rhombohedral MgCdSSe (R3m, #160), uniaxial [0001] strain of +1.5%
functional: DD-r2SCANH
computed smallest direct gap: 2.823 eV

tetragonal Rb3NbO4 (I-42m, #121)
functional: DD-r2SCANH
computed smallest direct gap: 6.799 eV

monoclinic K2AgAuSe2 (C2/m, #12), with the lattice vectors of K2AgAuS2
functional: hybrid DFT (HSE06)
computed smallest direct gap: 3.227 eV
hole mass (harmonic mean over directions): 0.772 m_e

S (P21/c), +2% biaxial strain in the (010) plane
functional: HSE06+D3(BJ)
computed smallest direct gap: 3.413 eV

delafossite AgAlO2 (R-3m), -2.4% uniaxial strain along [1-100]
functional: DSH
computed smallest direct gap: 4.941 eV

triclinic C8H7BrO2Ru (P-1, #2), at 6 gigapascals
functional: GW (G0W0@r2SCAN)
computed smallest direct gap: 4.468 eV

orthorhombic Zn7S3Se4 (Imm2, #44), (001)-plane biaxial strain: +0.5%
functional: hybrid DFT (HSE06)
computed smallest direct gap: 2.583 eV

orthorhombic Sr4Zr4O11 (Amm2, #38)
functional: DFT (r2SCAN)
computed smallest direct gap: 0.638 eV

monoclinic Lu2Si2O7 (C2/m, #12), shear strain of +2.25% between the [001] and [010] directions
functional: hybrid DFT (HSE06)
computed smallest direct gap: 6.501 eV
energy relative to the unstrained cell: 1.601 meV/atom
shear stress: 1.807 GPa
measured: unstrained Lu2Si2O7 (C2/m): optical gap 7.15 eV (10 K, exciton peak in synchrotron VUV luminescence excitation)

rhombohedral SrSnF6 (R-3, #148)
functional: r2SCANh
computed smallest direct gap: 7.662 eV

orthorhombic C4H12Si (Pnma, #62)
functional: HSE06+D3(BJ)
computed smallest direct gap: 7.209 eV
hole mass (harmonic mean over directions): 2.133 m_e

tetragonal MgZn4STe4 (I-4m2, #119)
functional: hybrid DFT (HSE06)
computed smallest direct gap: 2.296 eV

trigonal RbZnInCl6 (P312, #149)
functional: DD-r2SCANH
computed smallest direct gap: 7.104 eV

monoclinic CaIn2SiO6 (Cc, #9), at 4 gigapascals
functional: hybrid DFT (HSE06)
computed smallest direct gap: 3.911 eV

monoclinic Sr3IrC3P2N (Pm, #6)
functional: hybrid DFT (HSE06)
computed smallest direct gap: 0.938 eV
hole mass (harmonic mean over directions): 0.592 m_e

Zn5SeTe4 (Cm)
functional: hybrid DFT (HSE06)
computed smallest direct gap: 2.116 eV

orthorhombic C4H3F2N (Pbca, #61)
functional: rVV10
computed smallest direct gap: 3.108 eV

rhombohedral KLiInAs (R3m, #160)
functional: hybrid DFT (HSE06)
computed smallest direct gap: 1.190 eV

triclinic C2H8ClNOGe (P-1, #2), at 3 gigapascals
functional: DD-RSH-CAM
computed smallest direct gap: 7.727 eV

ScSb3S3Te3 (Pm)
functional: rev-vdW-DF2
computed smallest direct gap: 0.490 eV

rhombohedral LaYScAlO6 (R3, #146), uniaxial [11-20] strain of -0.5%
functional: hybrid DFT (HSE06)
computed smallest direct gap: 6.085 eV

ilmenite-type CaSnO3, shear strain of +1.5% between the [1-100] and [11-20] directions
functional: DFT (r2SCAN)
computed smallest direct gap: 4.026 eV

rhombohedral Cd2Mg5S4Se3 (R3m, #160)
functional: hybrid DFT (HSE06)
computed smallest direct gap: 2.477 eV

tetragonal Al3B2Sb5 (I-4m2, #119), (001) plane strained biaxially by -4.5%, remaining dimensions unchanged
functional: hybrid DFT (HSE06)
computed smallest direct gap: 0.700 eV
mean in-plane stress, positive in tension: -8.825 GPa